DFT results

When AuCu I is calculated with MACE-MPA-0 (machine-learned potential), the formation energy is 0.0 eV/atom. When it is measured, the formation enthalpy is -18 kJ/mol, or -0.0932 eV per atom (at 320 K, by liquid tin solution calorimetry).
We ran vdW-DF-cx on Ni2B (I4/mcm) (remark: doubtful: it includes the strain energy of another functional's geometry) and found that its formation energy is -0.3 eV/atom. When Ni2B (I4/mcm) is measured, the formation enthalpy is -63.8 kJ/mol (tetragonal, 298 K).
When a two-dimensional structure of Ge2NBr (Pmn21) (1-layer-thick film) is calculated with rVV10, the formation energy is -0.1 eV/atom.
When a two-dimensional structure of InS (R3m) (1-layer-thick film) is calculated with PBE+D3(BJ), the formation energy is -0.5 eV/atom.
When Mg4TeSSe2 (I-42m) is calculated with PBE+D3(BJ), the formation energy is -1.2 eV/atom.
When InGaAl2As2Sb2 (Fmm2) is calculated with DFT-PBE, the formation energy is -0.2 eV/atom.
We ran DFT-PBEsol on YAlO3 (R-3c) and found that its formation energy is -3.4 eV/atom. As measured, YAlO3 (perovskite, Pnma) has a formation enthalpy of -1813.4 kJ/mol (298 K).
When SnZr3O4F6 (Fm-3m) is calculated with SevenNet-0 (machine-learned potential), the formation energy is -3.2 eV/atom.
We ran DFT-r2SCAN on Cd2Zn4S3TeSe2 (Cm) and found that its formation energy is -0.8 eV/atom.
We ran DFT-PBEsol on Sn3Ge3SeS2Te3 (Cm) and found that its formation energy is -0.3 eV/atom.
When TaTiZnSi (Fmmm) is calculated with AM05, the formation energy is -0.3 eV/atom.
When AgTaO3 (R-3c) is calculated with AM05, the formation energy is -2.0 eV/atom.
When ZrN (P63/mmc) is calculated with PET-OMat-S (machine-learned potential), the formation energy is -1.8 eV/atom. Experiment gives ZrN (Fm-3m) a formation enthalpy of -87 kcal/mol, or -1.89 eV/atom (298 K).
We ran DFT-PBE on MgHg3Te4 (I-42m) (remark: doubtful: it includes the strain energy of another functional's geometry) and found that its formation energy is -0.3 eV/atom.
We ran DFT-r2SCAN on ZrTi4N5 (Immm) and found that its formation energy is -1.9 eV/atom.
We ran RPBE on TiCr3Fe4S8 (P-3m1) (remark: not the ground state; doubtful: it includes the strain energy of another functional's geometry) and found that its formation energy is -0.6 eV/atom.